SrPb2N2 (P-3m1, No. 164) by PET-MAD-S 1.6 (machine-learned potential) -> enthalpy of formation -0.3 eV per atom
MgGa2SnN4 (Amm2, No. 38) by PET-OMAD-S (machine-learned potential) -> energy per atom referenced to the I-42m atomic arrangement 55.43 meV per atom
SrCaCo4N4 (I422, No. 97) by DFT-PBEsol -> enthalpy of formation -0.4 eV per atom
IBr3 (P-1, No. 2), lattice fixed to that of ICl3 by r2SCAN+D3(BJ) -> mh* (harmonic average over directions) 1.551 m_e
Ag5Al2 (I4/mmm, No. 139) by optB88-vdW -> volume per atom 17 Å³ per atom
Fe4CoPd2Ni (I4/mmm, No. 139) by DFT (LDA) -> minimum optical phonon frequency ω_min at the Γ point (imaginary modes negative) 87.13 cm-1
iron monoaluminide (Pm-3m, No. 221), +1% [110] uniaxial strain by HISS -> calculated bandgap 0.0 eV; vs experiment: unstrained FeAl (Pm-3m): band gap = 0 eV (metallic, no gap)
Sn2SeTe, sheet, +1.2% biaxial strain in its plane by r2SCAN-L -> electron affinity 3.4 eV
C2H7N3S2 (P-1) by vdW-DF2 (remark: doubtful: it includes the strain energy of another functional's geometry) -> enthalpy of formation 0.0 eV per atom
Ag2AuAl (P4/mmm) by RPA@r2SCAN -> enthalpy of formation 0.0 eV per atom
La2AsN (Imma, No. 74) by DFT (r2SCAN) -> enthalpy of formation -1.4 eV per atom
LaPtGe (P6_3/mmc, No. 194), lattice fixed to that of LaCuGe by TM -> DOS within ~0.2 eV of EF 0.953 states/eV per atom
Hf4Fe3Co (Pmmm) by DFT-PBEsol -> density 13.15 g/cm3, average nearest-neighbor distance ⟨dNN⟩ 2.677 Å, lattice parameter a 3.093 Å, length of lattice vector b 4.385 Å, lattice parameter c 8.759 Å, average distance from the Co site to its 14 nearest neighbors 2.862 Å
CrTi2HfN4 (Cmmm, No. 65) by r2SCAN+rVV10 -> net magnetic moment μ 0.2 μ_B/atom
BiGa2FeO6 (R3, No. 146) by DFT-PBEsol (remark: not the ground state) -> Debye characteristic temperature from elastic data 438.5 K
KSrBi (P4/nmm, No. 129) by DFT-PBEsol -> electron effective mass 0.15 m_e
La4NiPt3Sn2 (Cm, No. 8), under biaxial strain of +2% in the (010) plane by DFT-PBEsol -> volume per atom 24 Å³ per atom
Fe5PtPdNi (Immm, No. 71) by DFT-PBEsol -> volume per atom 12 Å³ per atom
barium disilicide (P4_332, No. 212), at 4.5 gigapascals by PET-OMat-S (machine-learned potential) -> volume per atom 24 Å³ per atom; vs experiment: BaSi2 (P-3m1) at ambient pressure: volume = 25.20 Å³/atom (diffraction)
Fe2Co9Pd (P3m1), +1% uniaxial strain along [0001] by DFT (r2SCAN) -> DOS within ~0.4 eV of EF 0.777 states/eV per atom, DOS spin polarization near EF -66.23 %, maximum site-projected spin moment 2.854 μ_B
FeNi9Li2 (P4/mmm, No. 123), lattice fixed to that of FeNi9Cu2 by DFT (r2SCAN) -> DOS within ~0.4 eV of EF 0.738 states/eV per atom, DOS spin polarization near EF -62.68 %, maximum site-projected spin moment 3.118 μ_B
Co3Cu (Pmmn, No. 59) by DFT-PBEsol -> net magnetic moment μ 1.2 μ_B/atom
Ni2TaAl (P4/mmm, No. 123) by PET-OMat-S (machine-learned potential) -> G_VRH 75.82 GPa, Hill-averaged Young's modulus 199.5 GPa, single-crystal elastic constant C11 247.0 GPa, single-crystal elastic constant C12 154.3 GPa, single-crystal elastic constant C13 144.7 GPa, single-crystal elastic constant C33 240.8 GPa
HfCoGe2 (P4/nmm) by HSEsol -> volume per atom 15 Å³ per atom